SnCdO2 (P4mm) by vdW-DF2 => me* 0.71 m0
ZnCdTe2 (P-4m2) by r2SCAN => me* 0.10 m0
Al4Zn3Mg3N8 (C2), +3% uniaxial strain along [010] by r2SCAN => me* 0.24 m0
yttrium chloride (R-3), at 1 GPa by r2SCAN+D3(BJ) => me* 1.52 m0
NbTaNa2O6 (R3) by PBEsol => me* 0.75 m0
ZrHf3O8 (P1), -0.75% biaxial strain in the (001) plane by r2SCAN => me* 1.77 m0
Al2AsSb (R3m) by PBEsol => me* 0.08 m0
Mg3ZnS4 (C2/m), -1.2% biaxial strain in the (010) plane by PBEsol => me* 0.33 m0
delafossite copper aluminum oxide (R-3m) by r2SCAN => me* 0.72 m0
InGaO3 (R32) by PBEsol => me* 0.18 m0
Mg4GeSiO8 (P3m1), +0.8% uniaxial strain along [0001] by rev-vdW-DF2 => me* 0.40 m0
MgSrGe (F-43m) by PBE => me* 0.09 m0
2H-CuGaO2 (P63/mmc), +1.5% biaxial strain in the (0001) plane by PBE => me* 0.45 m0
InSc2Y2N5 (R3m), -1.5% biaxial strain in the (11-20) plane by AM05 (remark: doubtful) => me* 0.32 m0
SnSi7C8 (R3m) by PBE => me* 0.47 m0
TiSiC2 (P3m1), +1% biaxial strain in the (0001) plane by r2SCAN (remark: doubtful) => me* 0.93 m0
HfZrPb2O6 (I4mm) by vdW-DF-cx => me* 0.31 m0
AgLiF2 (R-3m), -3% uniaxial strain along [1-100] by PBE => me* 1.05 m0
Bi2Te2Se, sheet by LDA => me* 0.09 m0
GaInZn3O6 (R3m), +3.6% biaxial strain in the (0001) plane by mBJ (remark: doubtful: the differences between the cells may be largely numerical noise or rounding) => me* 0.33 m0 [expt.: unstrained GaInZn3O6 (R-3m): electron mass = 0.2 m_e (Seebeck coefficient against carrier density)]
magnesium telluride (Fm-3m) by PBEsol => me* 0.21 m0
RbCs2I3 (I4/mmm) by PBEsol => me* 0.34 m0
SnSi6C7 (R3m) by r2SCAN => me* 0.44 m0
InScN2 (C2/m) by PBEsol (remark: doubtful) => me* 0.41 m0
Ge2HfSnO6 (P4/mmm) by PBE => me* 0.30 m0
GaAlN2 (P3m1) by WC => me* 0.24 m0
cubic aluminum antimonide, +3% biaxial strain in the (111) plane, other dimensions held by PBEsol => me* 0.16 m0 [expt.: unstrained AlSb (zincblende, F-43m): electron mass = 0.39 m_e (X minimum)]
rocksalt lithium chloride (Fm-3m), at 6 GPa by PBE => me* 0.42 m0
TaSbO5 (Pm) by GLLB-SC => me* 0.53 m0
ZrHfSr2O6 (Pmma) by PBE => me* 0.62 m0
AlGa3P4 (Amm2), at 3 GPa by LDA (remark: doubtful) => me* 0.42 m0
AlGaSc2O6 (Cm) by optB88-vdW => me* 0.64 m0